Calculated properties

beta-Sn3N4
functional: mBJ
calculated band gap: 1.24 eV
measured: Sn3N4 (Fd-3m): band gap = 1.6 eV (powder, soft X-ray absorption and emission spectroscopy)

TaNbN2 (space group P3m1)
functional: DFT-LDA
density of states within about 0.2 eV of the Fermi level: 0.251 states/eV per atom
mean Fermi velocity: 3.325 10⁵ m/s

rock-salt YN
functional: GGA-PBE
calculated band gap: 0.18 eV
measured: band gap = 1.5 eV

anti-Ruddlesden-Popper Sr4Sb2O
functional: MACE-MPA-0+D3(BJ) (machine-learned potential)
bulk modulus: 44 GPa

Sr2Hg4CdTl (space group R-3m)
functional: LAK
density of states within about 0.2 eV of the Fermi level: 0.427 states/eV per atom

wurtzite InN (space group P6_3mc), uniaxial [0001] strain of +2.4%
functional: GFN1-xTB (tight binding)
energy relative to the unstrained cell: 3.079 meV/atom
uniaxial stress, positive in tension: 2.382 GPa

YTaO4 (space group P-4m2)
functional: rSCAN
calculated band gap: 2.79 eV
measured: YTaO4 (phase not stated): optical gap = 5.0 eV (luminescence excitation spectrum)

Cs2InYBrCl5 (space group I4mm)
functional: GGA-PBE
volume: 38.7 Å³ per atom

WMoN (space group P2/m), +3% shear strain between [010] and [100]
functional: WC
density of states within about 0.2 eV of the Fermi level: 0.558 states/eV per atom
energy relative to the unstrained cell: 3.484 meV/atom
shear stress: 3.145 GPa

ordered Ba0.5Sr0.5Hf0.5Zr0.5O3 (space group P4/nmm), applied [001]–[110] shear of +3%
functional: PBE0@PBE
calculated smallest direct gap: 5.857 eV

NbWAl10 (space group P312)
functional: MACE-MPA-0 (machine-learned potential)
elastic constant C44: 80.02 GPa
Poisson's ratio (Hill average): 0.266
longitudinal speed of sound in a polycrystal: 7.121 km/s
transverse speed of sound in a polycrystal: 4.022 km/s
elastic Debye temperature: 535.1 K

3C-SiC (space group F-43m), -0.5% biaxial strain in the (111) plane
functional: GGA-PBEsol
remark: without LO-TO splitting
top optical phonon: 797 cm⁻¹
measured: unstrained SiC (3C (zinc blende), F-43m): highest zone-centre phonon = 797.5 cm⁻¹ (292 K, FTIR reflectance)